Calculated properties

* orthorhombic AuS2Br (#20): HSE06+D3 a 8.382 Å, cell parameter along the b axis 11.62 Å, cell length c 4.436 Å, ρ 5.240 g cm⁻³, mean NN distance 2.191 Å
* monoclinic GaIn5P4Sb2 (#8), ε_biax = +0.8% in the (001) plane: DFT (r2SCAN) mean atomic volume 28 A^3/atom
* orthorhombic Pb2AcNaS4 (#67): DFT-PBEsol electron effective mass m* 0.22 m₀
* tetragonal PtRbCsCl4Br2 (#119): hybrid DFT (HSE06) enthalpy of formation -1.3 eV/atom
* monoclinic NiPdFe3Mn3 (#12): MS-PBEl net magnetization 2.1 μ_B/atom
* C8H14O4 (P1), -1% biaxial strain in the (010) plane: rVV10 mean atomic volume 8 A^3/atom; vs experiment: unstrained C8H14O4 (P1): volume = 8.53 Å³/atom (296 K, diffraction)
* tetragonal InAlCuAgSe4 (#82): DFT (r2SCAN) electron effective mass m* 0.09 m₀
* orthorhombic Pd4La3Si4 (#71): hybrid DFT (HSE06) calculated electronic band gap 0.0 eV; vs experiment: band gap = 0 eV (a metal, no gap)
* Rh2SiAs (Pmc21): DFT-PBEsol frequency of the lowest Γ-point optical mode (negative values denote imaginary frequencies) 113.9 1/cm
* hexagonal In3LuC3 (#194): DFT (r2SCAN) enthalpy of formation 0.3 eV/atom
* Ga5N3As2 (Cm): DFT (LDA) N(E) within ~0.2 eV of EF 0.045 states/eV per atom
* tetragonal PbAgTeF (#129): DFT (r2SCAN) calculated min. direct gap 1.652 eV